Computed values

formula	symmetry	system	theory	remark	maximum zone-center phonon frequency (no LO-TO splitting) [cm⁻¹]	measured
CS₁₄	R3̄m, No. 166	at p = 6 GPa	PET-OMat-S+D3(BJ) (machine-learned potential)	without LO-TO splitting	1520	-
ordered HgS₀.₁₂₅Se₀.₈₇₅	P3m1, No. 156	-	Stillinger-Weber (force field)	without LO-TO splitting	333	-
Co-Cu-Ni compound Co₂Cu₂Ni₃	R3m, No. 160	-	EAM (force field)	without LO-TO splitting	310	-
I₃F	Cmc2₁, No. 36	-	DFT (LDA)	without LO-TO splitting	318	-
UFe₃B₂ (uranium iron boride)	P6/mmm, No. 191	-	DFT-PBEsol	without LO-TO splitting	704	-
ordered Mg₀.₂₅Cd₀.₂₅Zn₀.₅O	R3m, No. 160	-	MACE-MPA-0 (machine-learned potential)	without LO-TO splitting	560	-
Ti₄FeC₂N₃	R3m, No. 160	-	PET-OMat-S (machine-learned potential)	without LO-TO splitting	691	-
ZnMoO₄ (zinc molybdenum oxide)	Cmcm, No. 63	-	PET-OMat-S (machine-learned potential)	without LO-TO splitting	863	ZnMoO4 (P2/c): highest zone-centre phonon = 878 cm⁻¹ (powder, FT-Raman)
CsKZn2Bi2	P-3m1	-	PET-OMat-S (machine-learned potential)	without LO-TO splitting	152	-
Sr₃Al₃Ge₂TaO₁₄	P321, No. 150	-	DFT-PBEsol	without LO-TO splitting	847	-
BaMn₂F₆ (barium manganese fluoride)	P3̄1m, No. 162	-	DFT-PBEsol	without LO-TO splitting	408	-
ordered Mg₀.₅Zn₀.₅In₂Se₄	R3m, No. 160	-	PET-OMat-S (machine-learned potential)	without LO-TO splitting	252	-